paratellurite (TeO2); MACE-MPA-0 (machine-learned potential); volume: 16.1 Å^3/atom; vs measured: volume 14.70 Å³/atom (diffraction)
hexagonal LuAuSi (P63mc, hexagonal); rSCAN; volume: 19.2 Å^3/atom; vs measured: LuAuSi (P-6m2): volume 18.79 Å³/atom (diffraction)